Simulation summary

## NbPdSe5 [Cmcm]
HSE06 results
calculated band gap: 0.00 eV

## K2TlAl3F12 [R-3m]
HSE06 results
calculated band gap: 6.74 eV

## Ca2MgO3 [Immm]
HSE06 results
calculated band gap: 5.85 eV

## Cs₂TlZn₂F₇ [#139]
HSE06 results
calculated band gap: 5.56 eV

## CaCrCuAs₂ [#119]
HSE06 results
calculated band gap: 0.00 eV

## CaZnSi₂O₆ clinopyroxene
GW (G0W0 from r2SCAN) results
calculated band gap: 7.35 eV

## PdCu₅Ge₂ [#55]
r2SCAN results
calculated band gap: 0.00 eV

## Sc₅NbN₆ [#12]
HSE06 results
calculated band gap: 0.00 eV

## Bi₄FeAl₇O₁₈ [#3]
HSE06 results
calculated band gap: 4.01 eV

## zinc hexafluorostannate (ZnSnF₆) [#163]
HSE06 results
calculated band gap: 6.35 eV

## CuCo3(PO4)4 [Pm]
HSE06 results
calculated band gap: 1.68 eV

## Er₂H₂IBr₃ [#156]
HSE06 results
remark: 4f levels left out
calculated band gap: 4.11 eV

## layered perovskite Sr₂VO₄
HSE06 results
calculated band gap: 2.41 eV
lab value: Sr2VO4 (I4/mmm): band gap 0.2 eV (film, optical conductivity)

## Sr₃AgGa [#63]
r2SCAN+rVV10 results
calculated band gap: 0.00 eV

## FeVAsO₆ [#102]
HSE06 results
calculated band gap: 2.95 eV

## Rb2HgI2F2 [I4/mmm]
HSE06 results
calculated band gap: 3.08 eV

## CuHgH₂F₆ [#14]
HSE06 results
calculated band gap: 4.18 eV

## PuMg₂As₂ [#164]
HSE06 results
calculated band gap: 0.00 eV

## Nd₄Si₃S₁₂ [#161]
HSE06 results
remark: 4f levels left out
calculated band gap: 3.00 eV

## LaSc₂Ir₂ [#139]
r2SCAN results
calculated band gap: 0.00 eV

## Ba2ZrVS6 [Fm-3m]
HSE06 results
calculated band gap: 0.00 eV

## ScP₅ [#11]
HSE06 results
calculated band gap: 0.78 eV

## ordered Hf₀.₅Zr₀.₅O₂ [#109]
HSE06 results
calculated band gap: 5.93 eV

## γ-copper(I) bromide [#216]
HSE06 results
calculated band gap: 2.20 eV
lab value: band gap 2.94 eV (298 K)